formula, symmetry, system, functional, remark, result, measured
C15 NbCo2, Fd-3m, +1% uniaxial strain along [111], r2SCAN+SOC, -, "density of states within about 0.2 eV of the Fermi level 1.484 states/eV per atom; energy relative to the unstrained cell 1.381 meV/atom; uniaxial stress, positive in tension 3.471 GPa", -
tetragonal InLaAlSr, P4mm, -, GGA-PBEsol, -, formation energy -0.3 eV/atom, -
Mg3CuGa3Ge2, P-62m, -, MACE-MPA-0 (machine-learned potential), -, shear modulus (Hill average) 18.87 GPa; Young's modulus (Hill average) 51.10 GPa; elastic constant C11 79.37 GPa; elastic constant C12 49.74 GPa; elastic constant C13 44.46 GPa; elastic constant C33 88.13 GPa, -
tetragonal PbMnSeTe, P4mm, -, HSE, not the ground state, net magnetic moment 1.2 μB/atom, -
triclinic ordered AgZnAl0.5Ga0.5Te3, P1, -, GGA-PBEsol, doubtful: the gap is so narrow that the bands may be inverted, mean electron effective mass 0.07 m_e, -
rhombohedral ZnCuPdCa, R3m, -, GGA-PBEsol, -, computed band gap 0.0 eV, -
orthorhombic ordered Si3Sn0.5Ge1.5C, Fmm2, -, GGA-PBEsol, -, formation energy 0.3 eV/atom, -
tetragonal AuRu2Y3, P4/mmm, +1.5% uniaxial strain along [100], GGA-PBEsol, -, "density of states within about 0.2 eV of the Fermi level 0.535 states/eV per atom; energy relative to the unstrained cell 1.999 meV/atom; uniaxial stress, positive in tension 1.864 GPa", -
rhombohedral NiCoHfSi3, R3m, at 4 GPa, WC, -, density of states within about 0.2 eV of the Fermi level 0.346 states/eV per atom, -
cubic ordered Mg0.75Hg0.25Se, P-43m, +0.8% biaxial strain in the (111) plane, PBEsol+D3(BJ), -, "energy relative to the unstrained cell 0.843 meV/atom; mean in-plane stress, positive in tension 0.624 GPa", -
tetragonal strontium orthogermanate, I4/mmm, +2% biaxial strain in the (001) plane, r2SCAN+D3(BJ)-ATM, -, lowest optical phonon at the zone centre (negative if imaginary) 125.4 cm⁻¹; mean electronic relative permittivity 3.751; long-wavelength refractive index (mean over directions) 1.937; birefringence (extraordinary less ordinary index) -0.011, -
monoclinic GaIn2AsPSb, Cm, -, GGA-PBEsol, -, shear modulus (Hill average) 29.48 GPa; Young's modulus (Hill average) 75.46 GPa; Poisson's ratio (Hill average) 0.280; Vickers hardness (empirical estimate) 4.452 GPa; longitudinal speed of sound in a polycrystal 4.239 km/s; transverse speed of sound in a polycrystal 2.344 km/s, -
tetragonal SnAlRe, P4/nmm, -, HSEsol, -, computed smallest direct gap 1.222 eV, -
monoclinic ordered Al3.5Ga0.5CO4, Cm, -, SevenNet-0+D3(BJ) (machine-learned potential), -, transverse speed of sound in a polycrystal 4.085 km/s; elastic Debye temperature 586.0 K, -
monoclinic ordered Mg0.5Zn0.25Cd0.25Se, Cm, +1% biaxial strain in the (010) plane, r²SCAN, -, computed smallest direct gap 2.064 eV, -
tetragonal InHg2AuTe4, I-42m, -, GGA-PBEsol, -, elastic constant C44 21.98 GPa; Poisson's ratio (Hill average) 0.351; longitudinal speed of sound in a polycrystal 2.956 km/s; transverse speed of sound in a polycrystal 1.415 km/s; elastic Debye temperature 146.8 K, -
monoclinic Mo2YLaN6, Pm, -, GGA-PBEsol, -, mean electron effective mass 0.81 m_e, -
trigonal WSSe, P3m1, -, r²SCAN, -, computed band gap 0.8 eV, "WSSe (P3m1): optical gap 1.9 eV (film, 1 layer, 0 K, photoluminescence)"
Sb3Se2, R-3m, -, BEEF-vdW, -, volume 30 Å³/atom, -
cubic WV, Fd-3m, -, RPA@r2SCAN, -, formation energy -0.1 eV/atom, -
Bi4S4I3Cl, Cm, -, r2SCAN+D3(BJ), -, formation energy -0.7 eV/atom, -
Ga2AlNP2, I-4m2, -3.6% biaxial strain in the (001) plane, rSCAN, -, computed smallest direct gap 0.675 eV, -
wolframite-type MgWO4, P2/c, -2% biaxial strain in the (001) plane, HSE, without LO-TO splitting, highest zone-center phonon frequency 960 cm-1, unstrained MgWO4 (P2/c): highest zone-centre phonon 917 cm⁻¹ (Raman spectroscopy)
Mg2Ag2Ga2SeS5, P1, -, GGA-PBEsol, -, computed band gap 0.8 eV, -
RbRhS2, R3m, -, MS1, -, mean electron effective mass 0.48 m_e, -
TaCoSi, Cmcm, -, GGA-PBEsol, -, "density of states within about 0.2 eV of the Fermi level 0.599 states/eV per atom; shear modulus (Hill average) 145.8 GPa; Young's modulus (Hill average) 366.0 GPa; Drude plasma energy (mean over directions) 3.910 eV; resistivity times mean free path, ρλ (mean over directions) 11.96 10⁻¹⁶ Ω m²; Poisson's ratio (Hill average) 0.256", -
AsP3, P1, -, optB88-vdW, doubtful: it relaxed to a cell whose proportions differ from the given one's by over 8%, volume 20 Å³/atom, -
monoclinic InAcSe2, P21/m, -, MACE-MPA-0+D3(BJ) (machine-learned potential), -, lowest optical phonon at the zone centre (negative if imaginary) 51.11 cm⁻¹, -
orthorhombic NiY, Cmcm, -, HSE, doubtful: it relaxed to a cell whose proportions differ from the given one's by over 8%, density of states within about 0.2 eV of the Fermi level 0.559 states/eV per atom; mean Fermi velocity 5.028 10⁵ m/s, -
tetragonal NbSrNO2, I4cm, +1% uniaxial strain along [110], r2SCAN+rVV10, -, "energy relative to the unstrained cell 1.047 meV/atom; uniaxial stress, positive in tension 2.526 GPa", -
trigonal Sn3Ge4C, P3m1, at 1.5 GPa, HSE, -, density of states within about 0.2 eV of the Fermi level 0.084 states/eV per atom, -
Al3AsSb2, P3m1, at 2 GPa, r²SCAN, -, change in volume -3.038 %, -